Simulation summary

Within SOGGA, CaMgYZn in No. 99 (remark: doubtful) is found to have a density of states within about 0.2 eV of the Fermi level of 0.856 states/eV per atom. Au2CdSnSe4 in No. 121 was studied in HSE, where its volume equals 27.7 Å³/atom. Pd2P4S5O7 in P1 was studied in MACE-MPA-0 (machine-learned potential), where its volume equals 17.6 Å³/atom. Within PET-OMat-S (machine-learned potential), Ti3MoCo2 in No. 42 is found to have a volume of 14.3 Å³/atom. Within HSE, PdPb2 in No. 140 (remark: without LO-TO splitting) is found to have a highest zone-center phonon frequency of 141 cm-1. V6MoRh in No. 65 was studied in PET-MAD-S 1.6 (machine-learned potential), where its volume equals 13.6 Å³/atom. HfNb3CN3 in P3m1 (on the lattice of HfZr3CN3) was studied in WC, where its density of states within about 0.2 eV of the Fermi level equals 0.387 states/eV per atom. Within HSE, BaMgAu2 in No. 166 is found to have a volume of 27.4 Å³/atom. Experiment gives Ni2SiO4 (Pnma) an ordered moment of 2.08 μB (for Ni, the larger of two sites' moments, at 2 K, by neutron diffraction, on a powder). Ni2SiO4 in No. 227 ((110) biaxial strain, ε∥ = +1.6%, ε⊥ = 0) was studied in optB88-vdW, where its largest spin moment on one atom equals 1.563 μB. BiSbSTeSe in No. 8 (+2% biaxial strain parallel to (100)) was studied in HSE06+D3(BJ), where its calculated band gap equals 0.57 eV. LiO in No. 187 (at 8 gigapascals) was studied in r²SCAN (remark: doubtful), where its mean lattice thermal conductivity at 300 K equals 13.51 W/(m K), its lattice thermal conductivity along the c axis at 300 K equals 13.90 W/(m K) and its mean lattice thermal conductivity at 300 K with a single isotope of each element equals 13.68 W/(m K). W3Ir5 in No. 38 was studied in r²SCAN, where its density of states within about 0.2 eV of the Fermi level equals 0.523 states/eV per atom.